| formula | space group | system | theory | remark | result | experiment |
|---|---|---|---|---|---|---|
| AlAsGaP | R3m | - | r²SCAN | without LO-TO splitting | highest phonon wavenumber at q = 0 (without LO–TO splitting) 428 1/cm | - |
| Ba$_{7}$O$_{8}$Sr | P$\bar{6}$m2 | - | GGA-PBEsol | - | reciprocal of the direction-averaged inverse hole effective mass 0.920 m0; Hill shear modulus 31.08 GPa; Hill Young's modulus E$_{H}$ 82.24 GPa; ω$_{max}$(Γ) of the simulation cell 435.3 1/cm; mixing enthalpy with respect to P63/mmc BaO and P63/mmc SrO 9.581 meV per atom; polycrystalline Poisson's ratio ν (Hill average) 0.323 | - |
| AgAsCl$_{6}$Rb$_{2}$ | Fm$\bar{3}$m | on the lattice of Rb2ScAgCl6 | HSE | - | lowest zone-centre optic mode frequency (negative when imaginary) -26.67 1/cm | - |
| AgGaHf$_{2}$ | Fm$\bar{3}$m | - | r²SCAN | - | cell volume per atom 18.8 Å^3/atom | - |
| K$_{3}$SSe$_{3}$Ta | Cm | - | HSE | without LO-TO splitting | highest phonon wavenumber at q = 0 (without LO–TO splitting) 434 1/cm | - |
| AlMgZr$_{2}$ | Cmmm | on the lattice of Zr2ZnAl | PBEsol+SOC | doubtful | average electron speed at the Fermi level 3.215 10⁵ m/s | - |
| WS2 | P63/mmc | on the lattice of WSe2 | rVV10 | - | calculated VBM–CBM gap 0.53 eV | unstrained WS2 (P63/mmc): band gap 1.38 eV |
| SSeSn$_{2}$ | R$\bar{3}$m | - | SCAN+rVV10 | - | cell volume per atom 25.6 Å^3/atom | - |
| Cu2CdGeSSe3 | Cm | at 2 GPa | MS2 | - | calculated VBM–CBM gap 0.28 eV | - |
| O$_{8}$TaTi$_{2}$Y | I$\bar{4}$m2 | - | MACE-MPA-0 (machine-learned potential) | - | formation energy per atom -3.15 eV atom⁻¹ | - |
| Br$_{2}$GeI | C2/m | - | optB88-vdW | - | reciprocal of the direction-averaged inverse hole effective mass 2.290 m0 | - |
| Sn6SiGe5 | Cm | - | GGA-PBEsol | doubtful: it relaxed to a cell whose proportions differ from the given one's by over 8% | cell volume per atom 28.2 Å^3/atom | - |
| IrRhZnAl | F-43m | -2.4% biaxial strain in the (110) plane | HSE | - | cell volume per atom 12.9 Å^3/atom | - |
| O$_{2}$Zr | C2/m | - | GGA-PBEsol | - | static dielectric constant κ 16.5 | O2Zr (phase not stated): static permittivity 25 (gate dielectric) |
| Cd2MgS2Te | Imm2 | - | HSE | - | calculated VBM–CBM gap 1.97 eV | - |
| O$_{4}$VY | P4/nbm | - | HSE | - | calculated minimum direct band gap 3.745 eV | O4VY (I41/amd): band gap 3.8 eV |
| CuNbO$_{3}$ | C2/m | +3% biaxial strain in the (100) plane, other dimensions held | GGA-PBEsol | - | E$_{strain}$ 14.81 meV per atom; direction-averaged in-plane stress σ$_{ip}$ (positive for tension) 5.819 GPa | - |
| BaHMgP | P3m1 | - | DD-RSH-CAM | - | calculated minimum direct band gap 3.325 eV | - |
| white tin (Sn) | - | +1% biaxial strain in the (110) plane | HSE | - | lowest zone-centre optic mode frequency (negative when imaginary) 47.61 1/cm | - |
| Ag$_{2}$I$_{4}$Pb | C2/m | - | GGA-PBEsol | - | cell volume per atom 36.8 Å^3/atom | - |
| Al$_{2}$AsIn$_{2}$Sb$_{3}$ | C2 | - | EV93 | - | reciprocal of the direction-averaged inverse hole effective mass 0.140 m0 | - |
| HKO$_{2}$Se | P2$_{1}$/m | - | r²SCAN | without LO-TO splitting | highest phonon wavenumber at q = 0 (without LO–TO splitting) 1946 1/cm | - |
| NiAs-type AlAs | P6$_{3}$/mmc | +2.4% biaxial strain in the (0001) plane, other dimensions held | optB88-vdW | without LO-TO splitting | highest phonon wavenumber at q = 0 (without LO–TO splitting) 366 1/cm | unstrained AlAs (zinc blende, F-43m): highest zone-centre phonon 363 cm⁻¹ (Raman) |
| GeO$_{8}$SiSn$_{2}$ | C2/m | - | BEEF-vdW | - | conduction-band effective mass 0.21 m0 | - |